| Crystal | Space group | System | Functional | Remark | Result | lab value |
|---|---|---|---|---|---|---|
| Ru2ZrAl | Fm-3m | (210) surface | r²SCAN | - | work function Φ 4.0 eV | - |
| wadsleyite (Mg2SiO4) | Imma | - | HSE | - | calculated min. direct gap 6.64 eV | Mg2SiO4 (forsterite, Pnma): band gap 8.7 eV (300 K, normal-incidence specular reflectance) |
| Fe₂O₃ (ferric oxide) | Cmc2₁ | (110) surface plane | r²SCAN | - | ionization energy 6.6 eV | Fe2O3 (hematite (alpha, corundum type), R-3c): ionisation energy 6.6 eV (film, photoelectron spectroscopy) |
| NaCaSbO₄ | P4₁22 | - | r²SCAN | - | magnetization M 0.0 μB per atom | - |
| Ba3In2O6 | I4/mmm | (001) surface, sites: 1 | RPA, on RPBE's structures | - | RPA adsorption energy of CO -0.16 eV | - |
| KNaCuNbOTe₃ | P2₁/c | - | r²SCAN | - | bulk modulus B 13 GPa | - |
| NaSr₃SiS₃ | P1̄ | - | r²SCAN | - | volume 27 A^3/atom | - |
| Mn₆SnO₈ (manganese tin oxide) | Fm3̄m | - | r²SCAN | - | magnetization M 0.0 μB per atom | - |
| Cr2Ti2O7 | P-1 | - | r²SCAN+U | - | rigidity modulus 100 GPa; elastic modulus 259 GPa | - |
| TiAgGe₂ (titanium silver germanide) | P1̄ | (001) surface plane | r²SCAN | - | surface energy per unit area 0.8 J m⁻² | - |
| ZnAlSiN₃ | I4̄2d | - | r²SCAN+rVV10 | - | ΔHf -1.2 eV/atom | - |
| DyGaO₃ (dysprosium orthogallate) | Fddd | - | r²SCAN | with most of the surface rearranged | particle elongation (Gibbs–Wulff construction) 1; flatness of the minimum-surface-energy crystal shape 1.09; Wulff area fraction of the main facet family 29 %; average surface energy γ_avg of the Wulff particle 1.49 J m⁻²; 5 nm particle formation energy -2.881 eV/atom; sphericity of the Wulff shape 0.96 | - |
| Sr₄Nb₄O₁₃(O₂) | P2₁ | (001) surface plane | r²SCAN | - | ionization energy 5.5 eV | - |
| intermetallic HoErOs₄(202̄3) | P6₃mc | - | r²SCAN+rVV10 | - | surface energy per unit area 2.8 J m⁻² | - |
| intermetallic Fe₂Co(101̄2) | P3̄m1 | - | r²SCAN | - | surface energy per unit area 2.7 J m⁻² | - |
| Cu₄Ge (copper germanide) | I4/m | - | r²SCAN | - | bulk modulus B 148 GPa | - |
| Tl4TiO4 | P42/n | (101) surface | r²SCAN+rVV10 | perhaps lowered by a distortion | surface energy per unit area 0.3 J m⁻² | - |
| Hf₅GaSb₃ (hafnium gallium antimonide) | P6₃/mcm | - | r²SCAN | - | volume 20 A^3/atom | - |
| 14H-silicon carbide | - | - | r²SCAN | - | volume 10 A^3/atom | volume 10.35 Å³/atom (diffraction) |
| As4Se3S3 | Cm | - | QSGW | - | lowest direct quasiparticle bandgap at the QSGW level 1.65 eV | - |
| V2Mo2O11 | C2/m | - | r²SCAN+rVV10 | - | magnetization M 0.0 μB per atom | - |
| KGaSe₂ (potassium gallium selenide) | I4/mcm | - | evGW0 from r²SCAN | - | minimum direct band gap (evGW0) 4.12 eV | - |
| TaGe2 | P6222 | (10-11) surface | r²SCAN | - | work function Φ 4.6 eV | - |
| intermetallic KRh₈Ga₆Bi₂ | P4/mmm | - | r²SCAN | - | volume 18 A^3/atom | - |